Calculated properties

GaAl2NP2 (P3m1) by PBE => lowest optical phonon frequency at Γ (imaginary shown as negative) 85.31 cm⁻¹
GeSi7C8 (P3m1), -1.5% uniaxial strain along [0001] by GFN1-xTB (tight binding) => conduction-band effective mass 0.60 m_0
ordered Cd0.5Zn0.5O (Pmc21, orthorhombic), uniaxially strained by +3% along [001], zero transverse strain by PBE => mean nearest-neighbour distance 2.071 angstrom, shortest O–neighbor distance in the first coordination shell 2.009 angstrom, longest O bond length in the first coordination shell 2.267 angstrom
ordered Hf0.5Zr0.5O2 (P-4m2, tetragonal), biaxial ε∥ = -1%, (001) plane by GW (G0W0 from PBE) => calculated direct gap Eg,dir 6.093 eV
strontium lead tin oxide (SrPbSn2O6) (Pmm2, orthorhombic) by PBE+D3(BJ) => atomic volume 14 Å³/atom
LiNbSO (Pmm2) by PBEsol (remark: doubtful: it includes the strain energy of another functional's geometry) => formation energy from the elements -1.5 eV per atom
chromium manganese iron boride (Cr4MnFeB4) (P4/m, tetragonal) by PBEsol => unit-cell edge length a 5.449 angstrom, lattice parameter c 2.879 angstrom, density 7.033 g/cm^3, mean nearest-neighbour distance 2.021 angstrom, shortest B–neighbor distance in the first coordination shell 1.803 angstrom, longest B bond length in the first coordination shell 1.803 angstrom
MnHgSSe (P3m1), at 0.5 GPa by PBE => calculated E_gap 0.0 eV
manganese iron indium oxide (MnFeIn4O8) (F-43m, cubic), biaxial ε∥ = +2%, (001) plane by PBEsol (remark: not the ground state) => maximum local spin moment 4.399 μB, strain energy 5.327 meV/atom, average in-plane stress (tensile positive) 3.355 GPa
Ba2ZnTeO6 (Fm-3m), +2% biaxial strain in the (001) plane, other dimensions held by PET-OMAD-S (machine-learned potential) => strain energy 8.704 meV/atom, average in-plane stress (tensile positive) 4.741 GPa
In3GaTeSe3 (P3m1), +1.2% biaxial strain in the (0001) plane by PET-OMat-S+D3(BJ) (machine-learned potential) => strain energy 2.027 meV/atom, average in-plane stress (tensile positive) 0.904 GPa
wurtzite InN (P63mc) by PBEsol => atomic volume 15 Å³/atom; vs observed: volume 15.39 Å³/atom (diffraction)
wurtzite GaAs (P63mc, hexagonal), biaxial ε∥ = +1.5%, (0001) plane by PBE => unit-cell edge length a 4.112 angstrom, lattice parameter c 6.645 angstrom, density 4.936 g/cm^3, mean nearest-neighbour distance 2.502 angstrom, shortest Ga–neighbor distance in the first coordination shell 2.502 angstrom, longest Ga bond length in the first coordination shell 2.512 angstrom; vs observed: unstrained GaAs (P63mc): a = 3.989, c = 6.564 Å (powder); unstrained GaAs (zincblende, F-43m): density 5.32 g/cm³ (300 K)
rubidium manganese iron fluoride (Rb3Mn2FeF9) (P63/mmc, hexagonal) by PBE+U => atomic volume 16 Å³/atom
WMnCo2P2 (Pmn21), +3% biaxial strain in the (100) plane by MACE-MPA-0 (machine-learned potential) => atomic volume 12 Å³/atom
ThSbS (P4/nmm) by PBEsol => density of states within about 0.2 eV of the Fermi energy 0.452 states/eV per atom, Voigt–Reuss–Hill shear modulus 49.28 GPa, isotropic Young's modulus in the Voigt–Reuss–Hill (VRH) scheme 125.8 GPa, C11 145.4 GPa, C12 93.13 GPa, C13 47.00 GPa
brownmillerite-type Sr2In2O5 by r2SCAN => atomic volume 16 Å³/atom; vs observed: volume 15.46 Å³/atom (diffraction)
lead hafnium niobium oxide (Pb2HfNbO6) (P4/mmm, tetragonal), pressurized to 9 GPa by PBE => unit-cell edge length a 4.052 angstrom, lattice parameter c 8.120 angstrom, density 9.737 g/cm^3, mean nearest-neighbour distance 2.184 angstrom, Hf-site bond length averaged over the 6 nearest neighbours 2.037 angstrom
ordered Ge0.5Si2.5N4 (Pm, monoclinic), biaxial ε∥ = +2%, (001) plane by HSE06@PBE => calculated direct gap Eg,dir 5.527 eV
YCu2Lu intermetallic (Fm-3m, cubic) by r2SCAN => bulk elastic modulus 80 GPa
O'3-NaNiO2 (C2/m) by vdW-DF (remark: not the ground state) => maximum local spin moment 0.709 μB; vs observed: ordered moment 1 μB (monoclinic Jahn-Teller distorted layered structure, powder, for Ni, neutron diffraction)
ordered LiTa0.5Nb0.5O3 (R-3, rhombohedral), biaxial ε∥ = -2.4%, (0001) plane by PBEsol => atomic volume 10 Å³/atom
27R-SiC (R3m), +1.2% biaxial strain in the (0001) plane by PBEsol => conduction-band effective mass 0.39 m_0; vs observed: unstrained SiC (phase not stated): electron mass 0.6 m_e (mean value)
gallium aluminum arsenide (GaAl2As3) (Cm, monoclinic), Cm site ordering, fraction of unlike pairs = 44% by GFN1-xTB (tight binding) => energy difference ΔE with respect to the Cm arrangement having 39% dissimilar-atom pairs -2.122 meV/atom
GeSc2SeTe3 (Imm2, orthorhombic) by PBE (remark: without LO-TO splitting) => highest Γ-point phonon frequency 224 cm⁻¹
Cr3Pb (Pm-3n) by PBEsol (remark: doubtful) => lowest optical phonon frequency at Γ (imaginary shown as negative) 55.49 cm⁻¹
CaZrPd4Bi2 intermetallic (R-3m, rhombohedral) by PBEsol => density of states within about 0.2 eV of the Fermi energy 0.253 states/eV per atom
Mg3Sb2 (P-3m1), +0.5% biaxial strain in the (11-20) plane by PET-OMat-S (machine-learned potential) => atomic volume 27 Å³/atom; vs observed: unstrained Mg3Sb2 (P-3m1): volume 26.18 Å³/atom (diffraction)
Zn6B2C3O3 (Pmm2, orthorhombic) by optB86b-vdW (remark: doubtful: it includes the strain energy of another functional's geometry) => formation energy from the elements -0.1 eV per atom
ordered ZnS0.5Se0.5 (P3m1, trigonal), biaxial ε∥ = +1.2%, (0001) plane by LDA => strain energy 2.793 meV/atom, average in-plane stress (tensile positive) 1.806 GPa
Ag3In4 (I4/mmm), +3% biaxial strain in the (001) plane by PBE => density of states within about 0.2 eV of the Fermi energy 0.350 states/eV per atom
GaSn3 intermetallic (Fm-3m, cubic), pressurized to 1.5 GPa by TPSS => density of states within about 0.2 eV of the Fermi energy 0.564 states/eV per atom